Relaxed structures from a DFT study of Fe on Ga's site in Ga2O3 (R-3c)

They can include metastable forms and reference structures, such as a clean host or a free molecule. Learned potentials proposed many of the starting structures, and made any amorphous part.

A periodic cell (FeGa31O48, charge +3, net moment 2 μB), relaxed in HSE06 with forces of up to 0.31 eV/Å left:
80
Lattice="-4.9855 -8.6352 0 -9.971 0 0 -4.9855 -2.8784 -8.9624" pbc="T T T"
Ga -14.955 -8.612 -8.695
Ga -9.993 -8.649 -8.683
Ga -12.435 -4.29 -8.659
Ga -7.445 -4.35 -8.686
O -13.906 -10.046 -7.901
O -16.704 -8.826 -7.864
O -11.713 -8.78 -7.854
O -9.196 -7.105 -7.864
O -14.199 -7.028 -7.87
O -6.469 -5.78 -7.86
O -11.477 -5.749 -7.836
O -9.181 -4.456 -7.836
O -14.217 -4.294 -7.753
O -9.104 -10.207 -7.744
O -11.656 -2.793 -7.742
O -6.537 -2.819 -7.748
Ga -9.854 -2.834 -7.092
Ga -12.465 -7.187 -7.025
Ga -7.459 -7.234 -7.028
Fe -4.979 -2.895 -6.879
Ga -9.924 -5.874 -6.497
Ga -17.389 -10.103 -6.401
Ga -12.457 -10.02 -6.429
Ga -14.974 -5.792 -6.441
O -8.455 -2.858 -5.663
O -10.712 -10.258 -5.617
O -15.664 -10.233 -5.586
O -13.228 -8.494 -5.609
O -8.222 -8.546 -5.628
O -15.944 -7.211 -5.614
O -10.945 -7.231 -5.617
O -13.248 -5.892 -5.613
O -8.224 -5.904 -5.628
O -10.799 -4.326 -5.602
O -5.717 -4.161 -5.615
O -13.486 -2.879 -5.6
Ga -14.952 -8.606 -4.758
Ga -9.931 -8.622 -4.769
Ga -7.542 -4.308 -4.805
Ga -12.575 -4.368 -4.695
Ga -12.46 -7.222 -4.192
Ga -7.467 -7.185 -4.191
Ga -5.025 -2.865 -4.076
Ga -9.992 -2.755 -4.129
O -9.096 -4.295 -3.5
O -11.466 -8.648 -3.38
O -6.495 -8.628 -3.361
O -9.198 -7.323 -3.37
O -11.742 -5.637 -3.359
O -6.741 -5.586 -3.391
O -11.738 -3.009 -3.402
O -6.774 -3.001 -3.356
O -4.225 -1.304 -3.353
O -14.198 -7.318 -3.347
O -4.041 -4.316 -3.333
O -9.195 -1.262 -3.323
Ga -9.979 -5.75 -2.591
Ga -5.016 -5.776 -2.548
Ga -7.466 -1.405 -2.515
Ga -2.478 -1.43 -2.545
Ga -14.949 -8.625 -1.918
Ga -9.942 -8.637 -1.947
Ga -12.491 -4.33 -1.909
Ga -7.447 -4.272 -1.937
O -8.475 -5.689 -1.185
O -8.195 -8.758 -1.083
O -13.2 -8.741 -1.065
O -10.687 -7.075 -1.127
O -5.761 -7.065 -1.112
O -13.462 -5.785 -1.081
O -10.749 -4.474 -1.145
O -5.737 -4.443 -1.12
O -8.252 -2.717 -1.095
O -3.241 -2.744 -1.127
O -10.932 -1.45 -1.116
O -5.956 -1.428 -1.119
Ga -12.401 -7.176 -0.358
Ga -7.517 -7.114 -0.393
Ga -9.997 -2.927 -0.352
Ga -4.98 -2.869 -0.319

A periodic cell (FeGa31O48, charge +2, net moment 7 μB), relaxed in HSE06:
80
Lattice="-4.9855 -8.6352 0 -9.971 0 0 -4.9855 -2.8784 -8.9624" pbc="T T T"
Ga -14.965 -8.644 -8.673
Ga -9.996 -8.65 -8.656
Ga -7.508 -4.45 -8.716
Ga -12.32 -4.286 -8.735
O -13.929 -10.071 -7.852
O -14.212 -7.036 -7.855
O -11.465 -5.747 -7.861
O -14.099 -4.341 -7.927
O -6.647 -2.889 -7.927
O -8.973 -10.059 -7.844
O -16.677 -8.762 -7.832
O -11.734 -8.775 -7.817
O -9.23 -7.078 -7.845
O -6.47 -5.797 -7.825
O -9.202 -4.465 -7.849
O -11.664 -2.73 -7.841
Ga -7.514 -7.222 -7.015
Ga -12.468 -7.14 -7.037
Ga -9.926 -2.888 -7.03
Fe -4.915 -2.78 -6.862
Ga -17.38 -10.056 -6.418
Ga -12.516 -9.921 -6.357
Ga -15.056 -5.843 -6.356
Ga -9.965 -5.752 -6.416
O -13.264 -5.798 -5.714
O -8.375 -2.862 -5.702
O -15.667 -10.21 -5.589
O -10.776 -10.17 -5.596
O -8.243 -8.519 -5.602
O -13.269 -8.417 -5.566
O -15.972 -7.245 -5.557
O -10.98 -7.177 -5.602
O -8.228 -5.89 -5.607
O -10.709 -4.175 -5.602
O -5.728 -4.202 -5.616
O -13.403 -2.843 -5.564
Ga -9.973 -8.61 -4.777
Ga -12.452 -4.321 -4.786
Ga -7.483 -4.312 -4.795
Ga -14.979 -8.646 -4.715
Ga -12.465 -7.21 -4.157
Ga -7.487 -7.194 -4.171
Ga -9.997 -2.883 -4.178
Ga -4.982 -2.889 -4.105
O -11.493 -8.644 -3.356
O -9.223 -7.326 -3.366
O -11.723 -5.626 -3.393
O -6.72 -5.634 -3.352
O -8.991 -4.309 -3.397
O -4.005 -4.329 -3.366
O -6.725 -3.016 -3.382
O -9.219 -1.321 -3.358
O -4.243 -1.307 -3.37
O -6.5 -8.642 -3.323
O -14.204 -7.318 -3.334
O -11.709 -2.999 -3.339
Ga -9.977 -5.754 -2.563
Ga -7.488 -1.455 -2.561
Ga -2.518 -1.435 -2.565
Ga -4.987 -5.758 -2.527
Ga -12.475 -4.341 -1.963
Ga -7.475 -4.323 -1.969
Ga -14.957 -8.635 -1.913
Ga -9.974 -8.632 -1.946
O -13.217 -8.774 -1.099
O -8.232 -8.787 -1.126
O -10.729 -7.073 -1.122
O -13.457 -5.766 -1.126
O -8.482 -5.736 -1.14
O -10.741 -4.479 -1.148
O -5.75 -4.478 -1.124
O -8.219 -2.76 -1.138
O -3.251 -2.773 -1.135
O -5.938 -1.466 -1.147
O -5.773 -7.113 -1.049
O -10.898 -1.448 -1.036
Ga -7.548 -7.172 -0.352
Ga -12.462 -7.178 -0.296
Ga -9.942 -2.966 -0.346
Ga -4.984 -2.926 -0.299

A periodic cell (FeGa31O48, charge +2, net moment 3 μB), relaxed in HSE06 with forces of up to 0.23 eV/Å left:
80
Lattice="-4.9855 -8.6352 0 -9.971 0 0 -4.9855 -2.8784 -8.9624" pbc="T T T"
Ga -14.954 -8.631 -8.669
Ga -10.002 -8.634 -8.688
Ga -12.453 -4.292 -8.678
Ga -7.463 -4.349 -8.688
O -13.937 -10.09 -7.864
O -16.719 -8.79 -7.863
O -14.203 -7.028 -7.859
O -6.475 -5.769 -7.854
O -9.189 -4.45 -7.85
O -11.724 -8.782 -7.848
O -9.229 -7.086 -7.847
O -11.491 -5.738 -7.849
O -14.227 -4.286 -7.752
O -6.559 -2.814 -7.752
O -11.714 -2.724 -7.844
O -9.135 -10.196 -7.749
Ga -12.454 -7.181 -7.028
Ga -7.492 -7.204 -7.03
Ga -9.954 -2.895 -7.029
Fe -4.989 -2.881 -6.881
Ga -17.399 -10.074 -6.421
Ga -12.49 -10.038 -6.426
Ga -14.965 -5.795 -6.43
Ga -9.968 -5.759 -6.427
O -10.719 -10.254 -5.624
O -15.687 -10.209 -5.609
O -13.228 -8.493 -5.61
O -8.236 -8.532 -5.63
O -15.943 -7.211 -5.608
O -10.947 -7.205 -5.614
O -13.229 -5.88 -5.619
O -8.225 -5.888 -5.614
O -10.731 -4.188 -5.613
O -5.703 -4.162 -5.615
O -13.484 -2.863 -5.617
O -8.438 -2.873 -5.627
Ga -14.954 -8.634 -4.761
Ga -9.942 -8.612 -4.774
Ga -12.452 -4.349 -4.771
Ga -7.507 -4.31 -4.777
Ga -12.461 -7.207 -4.193
Ga -7.461 -7.187 -4.193
Ga -9.977 -2.869 -4.191
Ga -4.982 -2.883 -4.075
O -11.465 -8.65 -3.393
O -6.495 -8.632 -3.36
O -14.194 -7.327 -3.353
O -9.191 -7.328 -3.367
O -11.717 -5.639 -3.36
O -6.714 -5.604 -3.39
O -8.993 -4.299 -3.364
O -4.004 -4.336 -3.355
O -11.722 -3.013 -3.391
O -6.731 -2.999 -3.356
O -9.212 -1.307 -3.355
O -4.211 -1.306 -3.361
Ga -9.966 -5.759 -2.569
Ga -5 -5.775 -2.548
Ga -7.479 -1.417 -2.542
Ga -2.466 -1.445 -2.548
Ga -14.953 -8.635 -1.935
Ga -9.94 -8.65 -1.946
Ga -12.487 -4.338 -1.94
Ga -7.482 -4.283 -1.944
O -8.195 -8.765 -1.087
O -13.213 -8.749 -1.108
O -10.684 -7.078 -1.138
O -5.763 -7.075 -1.11
O -13.46 -5.794 -1.08
O -8.472 -5.715 -1.137
O -10.753 -4.482 -1.132
O -5.748 -4.449 -1.127
O -3.247 -2.758 -1.129
O -8.257 -2.716 -1.082
O -10.938 -1.452 -1.113
O -5.959 -1.434 -1.131
Ga -12.393 -7.2 -0.356
Ga -7.511 -7.139 -0.36
Ga -10.007 -2.933 -0.352
Ga -4.988 -2.877 -0.296

A periodic cell (FeGa31O48, charge +1, net moment 4 μB), relaxed in HSE06 with forces of up to 0.11 eV/Å left:
80
Lattice="-4.9855 -8.6352 0 -9.971 0 0 -4.9855 -2.8784 -8.9624" pbc="T T T"
Ga -14.96 -8.628 -8.67
Ga -9.989 -8.636 -8.672
Ga -12.445 -4.29 -8.685
Ga -7.48 -4.32 -8.671
O -13.985 -10.071 -7.855
O -11.721 -8.759 -7.852
O -14.208 -7.013 -7.855
O -9.032 -10.121 -7.807
O -16.703 -8.775 -7.848
O -9.223 -7.075 -7.841
O -6.479 -5.755 -7.844
O -11.498 -5.736 -7.849
O -9.214 -4.451 -7.847
O -14.225 -4.284 -7.788
O -6.732 -2.756 -7.842
O -11.707 -2.737 -7.834
Ga -12.46 -7.183 -7.027
Ga -7.485 -7.202 -7.026
Ga -9.965 -2.888 -7.018
Fe -4.99 -2.863 -6.953
Ga -12.497 -10.067 -6.466
Ga -17.426 -10.089 -6.4
Ga -14.971 -5.789 -6.407
Ga -9.965 -5.759 -6.425
O -10.701 -10.253 -5.684
O -15.695 -10.212 -5.595
O -13.22 -8.506 -5.617
O -8.232 -8.519 -5.614
O -15.939 -7.213 -5.6
O -10.946 -7.206 -5.612
O -13.225 -5.879 -5.619
O -8.221 -5.887 -5.609
O -10.715 -4.195 -5.599
O -5.717 -4.176 -5.614
O -8.446 -2.877 -5.608
O -13.418 -2.871 -5.537
Ga -14.946 -8.642 -4.768
Ga -9.945 -8.624 -4.777
Ga -12.441 -4.337 -4.769
Ga -7.486 -4.311 -4.774
Ga -12.459 -7.206 -4.195
Ga -7.462 -7.192 -4.185
Ga -9.97 -2.876 -4.18
Ga -4.95 -2.9 -4.123
O -11.468 -8.657 -3.404
O -6.492 -8.64 -3.36
O -14.189 -7.331 -3.362
O -9.201 -7.327 -3.371
O -11.706 -5.64 -3.366
O -6.713 -5.618 -3.373
O -8.982 -4.31 -3.355
O -6.71 -3.001 -3.369
O -9.207 -1.311 -3.355
O -4.226 -1.306 -3.372
O -3.998 -4.344 -3.343
O -11.697 -3.016 -3.346
Ga -9.965 -5.764 -2.553
Ga -4.99 -5.776 -2.535
Ga -7.472 -1.434 -2.548
Ga -2.482 -1.445 -2.542
Ga -14.949 -8.64 -1.938
Ga -9.964 -8.64 -1.948
Ga -12.476 -4.33 -1.938
Ga -7.48 -4.31 -1.937
O -13.206 -8.758 -1.121
O -8.229 -8.772 -1.13
O -10.72 -7.078 -1.137
O -5.746 -7.072 -1.121
O -13.452 -5.774 -1.095
O -8.464 -5.748 -1.123
O -10.742 -4.477 -1.124
O -5.747 -4.446 -1.121
O -3.249 -2.756 -1.12
O -8.252 -2.732 -1.093
O -10.94 -1.443 -1.11
O -5.964 -1.441 -1.134
Ga -12.439 -7.198 -0.31
Ga -7.49 -7.195 -0.323
Ga -10.008 -2.912 -0.34
Ga -4.986 -2.88 -0.297

A periodic cell (FeGa31O48, charge +3, net moment 2 μB), relaxed in DD-RSH-CAM with forces of up to 0.12 eV/Å left:
80
Lattice="-4.9855 -8.6352 0 -9.971 0 0 -4.9855 -2.8784 -8.9624" pbc="T T T"
Ga -10.086 -8.521 -8.762
Ga -14.969 -8.634 -8.692
Ga -7.513 -4.461 -8.746
Ga -12.444 -4.291 -8.669
O -9.167 -10.078 -8.006
O -13.94 -10.072 -7.872
O -16.731 -8.813 -7.871
O -14.175 -7.098 -7.873
O -9.243 -7.072 -7.871
O -11.478 -5.746 -7.856
O -9.205 -4.478 -7.871
O -11.734 -8.789 -7.819
O -6.496 -5.819 -7.841
O -14.184 -4.477 -7.84
O -11.698 -2.711 -7.828
O -6.679 -2.963 -7.745
Ga -9.902 -2.907 -7.055
Ga -12.435 -7.171 -7.014
Ga -7.528 -7.237 -7.029
Fe -4.847 -2.941 -6.898
Ga -14.931 -5.956 -6.512
Ga -17.244 -10.086 -6.352
Ga -12.462 -9.958 -6.361
Ga -9.975 -5.753 -6.433
O -8.254 -8.587 -5.711
O -8.321 -2.908 -5.746
O -15.583 -10.218 -5.57
O -10.7 -10.246 -5.58
O -13.223 -8.466 -5.563
O -15.953 -7.261 -5.599
O -10.949 -7.194 -5.612
O -13.227 -5.894 -5.63
O -8.24 -5.917 -5.607
O -5.767 -4.354 -5.615
O -10.702 -4.163 -5.607
O -13.379 -2.836 -5.625
Ga -9.944 -8.598 -4.796
Ga -12.466 -4.329 -4.798
Ga -14.93 -8.621 -4.707
Ga -7.594 -4.34 -4.723
Ga -12.456 -7.191 -4.183
Ga -7.454 -7.174 -4.183
Ga -10.028 -2.86 -4.156
Ga -5.011 -2.734 -4.031
O -4.091 -4.28 -3.508
O -11.479 -8.627 -3.361
O -6.496 -8.619 -3.354
O -9.198 -7.31 -3.398
O -11.731 -5.599 -3.376
O -6.721 -5.607 -3.37
O -9.012 -4.282 -3.386
O -11.744 -2.994 -3.358
O -6.751 -2.996 -3.385
O -14.209 -7.309 -3.333
O -9.22 -1.303 -3.343
O -4.201 -1.237 -3.347
Ga -9.975 -5.752 -2.571
Ga -4.962 -5.71 -2.603
Ga -7.496 -1.41 -2.522
Ga -2.474 -1.41 -2.537
Ga -9.967 -8.627 -1.962
Ga -7.494 -4.28 -1.954
Ga -14.969 -8.618 -1.919
Ga -12.427 -4.306 -1.95
O -10.698 -7.047 -1.157
O -13.468 -5.73 -1.179
O -8.477 -5.718 -1.169
O -5.756 -4.429 -1.165
O -3.283 -2.766 -1.166
O -8.233 -8.773 -1.102
O -13.237 -8.722 -1.081
O -10.722 -4.447 -1.125
O -8.23 -2.721 -1.131
O -10.961 -1.437 -1.092
O -5.978 -1.419 -1.134
O -5.789 -7.12 -1.005
Ga -12.412 -7.148 -0.388
Ga -7.586 -7.149 -0.366
Ga -9.948 -2.884 -0.324
Ga -5.016 -2.851 -0.299

A periodic cell (FeGa31O48, charge +2, net moment 3 μB), relaxed in DD-RSH-CAM with forces of up to 0.12 eV/Å left:
80
Lattice="-4.9855 -8.6352 0 -9.971 0 0 -4.9855 -2.8784 -8.9624" pbc="T T T"
Ga -12.308 -4.283 -8.763
Ga -14.973 -8.643 -8.678
Ga -9.997 -8.648 -8.663
Ga -7.509 -4.461 -8.744
O -13.929 -10.072 -7.851
O -11.469 -5.74 -7.866
O -9.196 -4.463 -7.855
O -14.093 -4.332 -7.926
O -6.636 -2.904 -7.909
O -8.977 -10.058 -7.847
O -16.682 -8.762 -7.83
O -11.738 -8.778 -7.811
O -9.233 -7.076 -7.846
O -14.216 -7.022 -7.846
O -6.469 -5.795 -7.828
O -11.666 -2.734 -7.843
Ga -7.516 -7.219 -7.014
Ga -12.465 -7.136 -7.032
Ga -9.929 -2.889 -7.029
Fe -4.911 -2.786 -6.844
Ga -17.375 -10.051 -6.416
Ga -9.964 -5.753 -6.424
Ga -12.525 -9.917 -6.349
Ga -15.053 -5.862 -6.34
O -13.261 -5.811 -5.684
O -8.375 -2.863 -5.693
O -15.666 -10.209 -5.589
O -10.773 -10.176 -5.594
O -8.245 -8.519 -5.601
O -13.27 -8.415 -5.567
O -15.979 -7.25 -5.557
O -10.978 -7.178 -5.606
O -8.226 -5.892 -5.609
O -10.703 -4.178 -5.605
O -5.719 -4.209 -5.613
O -13.405 -2.839 -5.562
Ga -9.976 -8.61 -4.774
Ga -12.448 -4.314 -4.783
Ga -7.475 -4.317 -4.792
Ga -14.978 -8.646 -4.711
Ga -12.474 -7.195 -4.169
Ga -7.49 -7.199 -4.175
Ga -9.988 -2.883 -4.188
Ga -4.978 -2.885 -4.086
O -11.489 -8.636 -3.366
O -9.221 -7.323 -3.363
O -11.722 -5.623 -3.389
O -6.722 -5.631 -3.358
O -8.99 -4.308 -3.392
O -4.004 -4.327 -3.359
O -11.708 -3.008 -3.352
O -6.723 -3.011 -3.375
O -9.219 -1.318 -3.361
O -4.235 -1.303 -3.362
O -6.499 -8.643 -3.327
O -14.212 -7.32 -3.332
Ga -9.98 -5.754 -2.559
Ga -7.487 -1.441 -2.568
Ga -2.501 -1.443 -2.567
Ga -4.991 -5.758 -2.524
Ga -9.965 -8.629 -1.953
Ga -12.477 -4.351 -1.967
Ga -7.479 -4.314 -1.976
Ga -14.957 -8.64 -1.917
O -5.933 -1.467 -1.156
O -13.212 -8.776 -1.104
O -8.226 -8.784 -1.117
O -10.727 -7.075 -1.119
O -13.464 -5.769 -1.123
O -8.489 -5.725 -1.139
O -10.744 -4.482 -1.143
O -5.756 -4.478 -1.122
O -8.22 -2.754 -1.137
O -3.252 -2.78 -1.142
O -10.91 -1.462 -1.057
O -5.781 -7.118 -1.047
Ga -7.558 -7.155 -0.354
Ga -9.952 -2.966 -0.352
Ga -12.468 -7.181 -0.287
Ga -4.983 -2.928 -0.297

A periodic cell (FeGa31O48, charge +1, net moment 4 μB), relaxed in DD-RSH-CAM with forces of up to 0.14 eV/Å left:
80
Lattice="-4.9855 -8.6352 0 -9.971 0 0 -4.9855 -2.8784 -8.9624" pbc="T T T"
Ga -14.958 -8.634 -8.676
Ga -9.996 -8.626 -8.691
Ga -12.436 -4.3 -8.697
Ga -7.483 -4.317 -8.672
O -14.203 -7.023 -7.855
O -11.489 -5.744 -7.852
O -6.753 -2.743 -7.85
O -13.993 -10.067 -7.849
O -9.036 -10.114 -7.805
O -16.71 -8.778 -7.849
O -11.718 -8.757 -7.849
O -9.222 -7.077 -7.845
O -6.481 -5.758 -7.849
O -14.186 -4.359 -7.8
O -9.217 -4.449 -7.846
O -11.71 -2.737 -7.839
Ga -12.454 -7.184 -7.018
Ga -7.489 -7.202 -7.021
Ga -9.968 -2.886 -7.012
Fe -5.004 -2.87 -6.94
Ga -12.499 -10.066 -6.461
Ga -17.419 -10.087 -6.396
Ga -14.965 -5.801 -6.423
Ga -9.965 -5.755 -6.433
O -15.696 -10.21 -5.592
O -10.724 -10.225 -5.634
O -13.223 -8.503 -5.614
O -8.234 -8.519 -5.611
O -15.939 -7.214 -5.605
O -10.945 -7.196 -5.609
O -13.225 -5.885 -5.612
O -8.224 -5.885 -5.61
O -10.72 -4.193 -5.601
O -5.718 -4.183 -5.625
O -8.45 -2.879 -5.605
O -13.42 -2.869 -5.539
Ga -14.946 -8.64 -4.761
Ga -9.954 -8.617 -4.773
Ga -12.445 -4.333 -4.767
Ga -7.491 -4.311 -4.764
Ga -12.461 -7.202 -4.199
Ga -7.465 -7.195 -4.193
Ga -9.97 -2.875 -4.185
Ga -4.951 -2.884 -4.125
O -11.47 -8.645 -3.391
O -6.489 -8.637 -3.361
O -14.192 -7.327 -3.362
O -9.201 -7.323 -3.373
O -11.708 -5.635 -3.364
O -6.715 -5.619 -3.383
O -8.985 -4.311 -3.353
O -6.71 -3.006 -3.368
O -9.207 -1.31 -3.354
O -4.221 -1.302 -3.361
O -4.002 -4.337 -3.344
O -11.696 -3.013 -3.345
Ga -9.966 -5.765 -2.546
Ga -4.993 -5.773 -2.537
Ga -7.47 -1.433 -2.549
Ga -2.477 -1.441 -2.532
Ga -9.956 -8.644 -1.956
Ga -14.946 -8.637 -1.944
Ga -12.476 -4.33 -1.946
Ga -7.48 -4.314 -1.942
O -13.203 -8.757 -1.12
O -8.23 -8.773 -1.13
O -10.712 -7.079 -1.138
O -5.746 -7.068 -1.126
O -13.45 -5.778 -1.095
O -8.459 -5.753 -1.123
O -10.739 -4.476 -1.124
O -5.745 -4.445 -1.127
O -3.247 -2.758 -1.119
O -8.249 -2.737 -1.105
O -10.94 -1.441 -1.112
O -5.964 -1.442 -1.134
Ga -12.424 -7.199 -0.317
Ga -7.488 -7.202 -0.307
Ga -10.003 -2.912 -0.342
Ga -4.982 -2.88 -0.294
